Computed values

Fe2Ir2Pd3 (R3m); MACE-MPA-0 (machine-learned potential); lowest zone-center optical phonon frequency (negative if imaginary) 38.23 cm-1
KLaTa2O6 (Fm-3m); SCAN; DOS near EF (about ±0.2 eV) 0.282 states/eV per atom
C22H18N4O6S2 (P21/c); r²SCAN+D3(BJ)-ATM; volume 9.8 Å³/atom [experiment: volume 9.99 Å³/atom (123 K, diffraction)]
C4H5BrN2O (P-1), under an applied pressure of 2 GPa; PET-OMat-S+D3(BJ) (machine-learned potential); volume 9.6 Å³/atom [experiment: C4H5BrN2O (P-1) at ambient pressure: volume 11.53 Å³/atom (293 K, diffraction)]
VI3, ultrathin sheet; DFT-HSE06; magnetic moment 0.50 μB per atom
Fe3Pd2Ni (C2/m), under an applied pressure of 9 GPa; DFT-r2SCAN; DOS near EF (about ±0.2 eV) 0.559 states/eV per atom; spin polarization around the Fermi energy -59.17 %; maximum spin magnetic moment on a single atom 3.017 μB
HfSiC2 (R3m), lattice fixed to that of TiSiC2; DFT-r2SCAN; computed direct gap Eg,dir 1.128 eV
Li3AuS2 (R32); DFT-HSE06; electron effective mass m* 0.58 m_0